{"formula": "GeBi2Sb2Te7", "sg": "P3m1, trigonal", "case": "(0001) plane strained biaxially by -1.5%", "xc": "rev-vdW-DF2", "unit-cell parameter a [angstrom]": 4.281, "length of lattice vector c [angstrom]": 24.22, "density ρ [g/cc]": 7.030, "mean nearest-neighbour (NN) spacing [angstrom]": 3.039, "minimum distance from Bi to its nearest neighbors [angstrom]": 3.061, "longest center-to-vertex distance in the Bi coordination polyhedron [angstrom]": 3.262}
{"formula": "In2Ga3N5", "sg": "R3m, rhombohedral", "xc": "r2SCAN+SOC", "remark": "doubtful: it includes the strain energy of another functional's geometry", "formation enthalpy [eV per atom]": -0.34}
{"formula": "WZ aluminum arsenide", "observed": "AlAs (F-43m): band gap 2.17 eV (298 K)", "xc": "GW (G0W0 from PBE)", "calculated band gap [eV]": 2.33}
{"formula": "MoSSe", "sg": "P63mc, hexagonal", "case": "(0001) plane strained biaxially by +1.6%", "observed": "MoSSe (Janus 2H-type monolayer, P3m1): highest zone-centre phonon 441 cm⁻¹ (monolayer, 298 K, Raman)", "xc": "GFN1-xTB (tight binding)", "remark": "doubtful: it relaxed to a cell whose proportions differ from the given one's by over 8%; without LO-TO splitting", "highest-frequency Γ mode without LO–TO splitting [cm-1]": 358}
{"formula": "RuWNiAl", "sg": "F-43m, cubic", "xc": "PBEsol", "density ρ [g/cc]": 11.64, "mean nearest-neighbour (NN) spacing [angstrom]": 2.580, "unit-cell parameter a [angstrom]": 5.958, "⟨d⟩ from the W site to its 8 NNs [angstrom]": 2.580}
{"formula": "RuNi5Cu2Al8", "sg": "Cmmm, orthorhombic", "xc": "PET-OMat-S (machine-learned potential)", "bulk modulus K [GPa]": 153}
{"formula": "ZrRuGe2Si2", "sg": "C2", "case": "-3% uniaxial strain along [010], other dimensions held", "xc": "PBEsol", "energy relative to the unstrained structure [meV/atom]": 9.239, "stress along the uniaxial loading direction (positive for tension) [GPa]": -7.073}
{"formula": "SrScCu10", "sg": "P6/mmm, hexagonal", "case": "+3% uniaxial strain parallel to [0001]", "xc": "PBE", "cell volume per atom [Å^3/atom]": 15.5}
{"formula": "CuAu-type copper indium diselenide", "case": "under 2 GPa pressure", "observed": "CuInSe2 (I-42d) at ambient pressure: highest zone-centre phonon 212 cm⁻¹ (unpolarised far-infrared reflectivity)", "xc": "vdW-DF2", "remark": "without LO-TO splitting", "highest-frequency Γ mode without LO–TO splitting [cm-1]": 189}
{"formula": "Al5P4As", "sg": "Imm2, orthorhombic", "case": "ε = -3% along [100], all other strain components zero", "xc": "r2SCAN", "remark": "doubtful", "conduction-band effective mass [m_0]": 0.32}
{"formula": "PbPS3", "sg": "P21/c", "observed": "band gap 2.46 eV (monoclinic)", "xc": "r2SCANh", "calculated band gap [eV]": 3.10}
{"formula": "Mn2OS", "sg": "R-3m, rhombohedral", "xc": "SCAN", "net magnetic moment μ [μ_B/atom]": 0.00}
{"formula": "Pt2SSe3", "case": "sheet, -1% biaxial strain in its plane", "xc": "PBEsol", "remark": "doubtful", "ionization energy [eV]": 5.63}
{"formula": "Sb2Se2Te", "case": "atomically thin sheet", "xc": "HSE06", "remark": "doubtful", "electron affinity χ [eV]": 4.02}
{"formula": "h-scandium nitride", "case": "initial symmetry P63/mmc", "observed": "ScN (Fm-3m): formation enthalpy -75 kcal/mol (298 K)", "xc": "PBE", "formation enthalpy [eV per atom]": -1.82}
{"formula": "LiBiS2", "sg": "Amm2, orthorhombic", "xc": "PBEsol", "conduction-band effective mass [m_0]": 0.50}
{"formula": "Hf2GeSiO8", "sg": "I-4, tetragonal", "case": "(110) plane strained biaxially by -1.5%", "xc": "MACE-MPA-0 (machine-learned potential)", "cell volume per atom [Å^3/atom]": 10.1}
{"formula": "AlCu", "sg": "P-6m2, hexagonal", "case": "-1% uniaxial strain parallel to [1-100]", "xc": "LDA", "remark": "doubtful", "stress along the uniaxial loading direction (positive for tension) [GPa]": -1.585}
{"formula": "BaFe2HfO6", "sg": "R32", "xc": "PBE", "remark": "not the ground state", "formation enthalpy [eV per atom]": -2.02}
{"formula": "K3MoF6 (potassium hexafluoromolybdate(III))", "sg": "Fm-3m, cubic", "case": "under 15 GPa pressure", "xc": "HSE06@PBE", "net magnetic moment μ [μ_B/atom]": 0.30}
{"formula": "RuIr", "sg": "Pm-3m", "xc": "PBE", "remark": "doubtful", "density of states within about 0.2 eV of the Fermi energy [states/eV per atom]": 1.506, "mean Fermi speed [10⁵ m/s]": 4.184, "spin polarization around the Fermi energy [%]": -9.73, "highest spin moment of any atom [μ_B]": 0.915}
{"formula": "CuPt-ordered In2PAs", "xc": "MACE-MPA-0+D3(BJ) (machine-learned potential)", "cell volume per atom [Å^3/atom]": 27.2}
{"formula": "Pb3HfNb2O9", "sg": "Cmmm, orthorhombic", "xc": "PBEsol", "density of states within about 0.4 eV of the Fermi energy [states/eV per atom]": 0.307}
{"formula": "WMoO6", "case": "atomically thin sheet, +1.2% in-plane biaxial strain", "xc": "PBE", "energy relative to the unstrained structure [meV/atom]": 4.146, "mean in-plane 2D stress (positive = tensile) [N/m]": 3.321}